We ran DFT-r2SCAN on Ba4CaTi5O15 [P4/mmm] (remark: has imaginary modes; without LO-TO splitting) and found that its ω_max(Γ) is 844 cm-1.

We ran r2SCAN+rVV10 on Cd2Sn2SbAs3 [C2] (remark: without LO-TO splitting) and found that its ω_max(Γ) is 226 cm-1.

We ran DFT-r2SCAN on LaMnOTe2 [C2/m] (remark: without LO-TO splitting) and found that its ω_max(Γ) is 393 cm-1.

When HfTa3C4 [Pm-3m] is calculated with DFT-r2SCAN (remark: without LO-TO splitting), the ω_max(Γ) is 655 cm-1.

When K4CoO4 [P4_2/nmc] is calculated with r2SCAN+U (remark: without LO-TO splitting), the ω_max(Γ) is 655 cm-1.

We ran DFT-r2SCAN on CsLiSO4 [Pnma] (remark: has imaginary modes; without LO-TO splitting) and found that its ω_max(Γ) is 1204 cm-1.

We ran r2SCAN+U on Ba3Mn2RuO9 [R3m] (remark: without LO-TO splitting) and found that its ω_max(Γ) is 706 cm-1.

When RbLuO2 [R-3m] is calculated with DFT-r2SCAN (remark: without LO-TO splitting), the ω_max(Γ) is 498 cm-1.

When CrV2Se2S4 [Pc] is calculated with r2SCAN+rVV10 (remark: without LO-TO splitting), the ω_max(Γ) is 420 cm-1.

We ran r2SCAN+U on BaV4O8 [C2/m] (remark: has imaginary modes; without LO-TO splitting) and found that its ω_max(Γ) is 649 cm-1.

We ran PBEsol+U on T-La2CuO4 [I4/mmm] (remark: without LO-TO splitting) and found that its ω_max(Γ) is 703 cm-1. In experiments on La2CuO4 (Cmce), the highest zone-centre phonon is 684 cm⁻¹ (10 K, infrared reflectance with Kramers-Kronig analysis).

We ran DFT-r2SCAN on KAlMo2O8 [P-3m1] (remark: without LO-TO splitting) and found that its ω_max(Γ) is 1016 cm-1. In the lab, it shows a highest zone-centre phonon of 1003 cm⁻¹ (powder, 295 K, Raman spectroscopy).